Computed values

1. Zr<sub>2</sub>Ta<sub>5</sub>C<sub>7</sub> (C2/m), Zr<sub>Ta</sub><sup>×</sup> (site 3 of 3), 28-atom supercell, elemental reference states: PBEsol formation energy -0.5 eV
2. NiAsSe (P2<sub>1</sub>3): SevenNet-l3i5 (machine-learned potential) average volume per atom 17 A^3/atom [experiment: volume 16.66 Å³/atom (diffraction)]
3. beta-InSe, 2D slab, 1 monolayer: HSE06+D3(BJ)-ATM conduction band minimum below the vacuum level 4.1 eV [experiment: InSe (layered, R3m): electron affinity 4.45 eV (few layers)]
4. Ga5As2Sb3 (R3m), (11-20) surface, 8.5 Å film: PBE mean nearest-neighbor separation 2.576 Å, separation of the film's two opposite outermost atomic planes 7.313 Å, shortest interatomic distance 2.461 Å
5. α-NaVO<sub>3</sub>(001), d<sub>slab</sub> = 8.3 Å: PBE conduction band minimum below the vacuum level 4.0 eV
6. ZrPt2Se3Te3 (Cm): rev-vdW-DF2 average volume per atom 25 A^3/atom
7. hexagonal H<sub>2</sub>CdO<sub>2</sub>, H<sub>i</sub><sup>×</sup>, +1% biaxial strain in the (0001) plane of the ordered structure, 45-atom supercell, referenced to the pure elements: PBE+D3(BJ) formation energy 0.7 eV
8. InGa<sub>2</sub>N<sub>3</sub> (Cmc2<sub>1</sub>), Al<sub>In</sub>, 1 out of 4: PBEsol substitution energy E<sub>sub</sub> -2.8 eV
9. CoNiB<sub>2</sub>(010) (Amm2), d<sub>slab</sub> = 8.8 Å: LDA (remark: doubtful: it includes the strain energy of another functional's geometry) surface formation energy 3.3 J/m^2
10. TiPtSi(010) (Pnma), d<sub>slab</sub> = 5.7 Å: HSEsol WF 4.6 eV
11. rocksalt NiO(001), d<sub>slab</sub> = 4.1 Å: PBEsol (remark: not the ground state) mean nearest-neighbor separation 2.049 Å, separation of the film's two opposite outermost atomic planes 2.060 Å, shortest interatomic distance 2.049 Å
12. InAlAsSb(110) (P222<sub>1</sub>), d<sub>slab</sub> = 4.4 Å: PBE surface formation energy 0.4 J/m^2
13. Cs2PtF6 (Fm-3m): PBE calculated widest band gap in the vicinity of the Fermi level 2.798 eV, calculated gap between the highest occupied and lowest unoccupied levels 2.798 eV
14. Ba<sub>2</sub>ZrRuO<sub>6</sub> (Fm-3m): PBE electronic density of states near the Fermi level (within about 0.4 eV) 0.288 states/eV per atom, spin polarisation in the vicinity of the Fermi level -63.99 %, highest spin magnetic moment among all atomic sites 1.364 Bohr magnetons
15. PdPb<sub>2</sub>Sn<sub>2</sub> (P2/c): PBE cell length a 6.772 Å, b 6.659 Å, lattice parameter c 6.692 Å, crystallographic density D<sub>x</sub> 9.384 g/cm^3, mean nearest-neighbor separation 2.863 Å, angle between the a and c axes of the conventional cell 117.2 deg
16. PtNiGeSi(010) (Pmc2<sub>1</sub>), d<sub>slab</sub> = 6.0 Å: r2SCAN surface formation energy 1.9 J/m^2